Simulation summary

r2SCAN gives Pb₃SnSeTe₂S [Pmm2] (+0.8% biaxial strain in the (001) plane) a calculated smallest direct gap of 0.354 eV. Experimentally, Bi2Te2S (R-3m) has a band gap of 0.22 eV (polycrystal, from the Seebeck coefficient against temperature). B1WC predicts that tetradymite (Bi₂Te₂S) [R3̄m] has a calculated smallest direct gap of 0.762 eV. DD-RSH-CAM gives Ta₃NbO₁₀ (tantalum niobium oxide) [P1] a calculated smallest direct gap of 5.349 eV. Measurements on Xe (solid, Fm-3m) find a band gap of 9.33 eV. RS-DDH gives Xe [P6₃/mmc] a calculated smallest direct gap of 9.884 eV. r²SCAN+SOC gives La2SiO5 [C2/c] (-1.5% biaxial strain in the (001) plane) a calculated smallest direct gap of 4.526 eV. PBEsol predicts that PdS₆Br₂ [P1̄] (+0.5% uniaxial strain along [001]) has a calculated smallest direct gap of 0.918 eV. r²SCAN0 gives FeC₄O₄ [Ibam] (-1% uniaxial strain along [100]) a calculated smallest direct gap of 4.238 eV. evGW@r²SCAN predicts that C₂H₄N₂S₂ [P2₁/c] has a calculated smallest direct gap of 4.645 eV. AM05 predicts that Bi₂AlS₄I [C2/m] (-1% biaxial strain in the (001) plane) has a calculated smallest direct gap of 1.234 eV. HSE06 predicts that MoCo₂NiSi₅ (molybdenum cobalt nickel silicide) [Cm] (remark: doubtful) has a calculated smallest direct gap of 0.941 eV. rVV10 predicts that BaAg₂GeS₃Se [P2₁] has a calculated smallest direct gap of 0.445 eV. PBEsol gives BaSrY₂O₅ (barium strontium yttrium oxide) [P1̄] (+1.5% biaxial strain in the (001) plane, other dimensions held) a calculated smallest direct gap of 3.235 eV.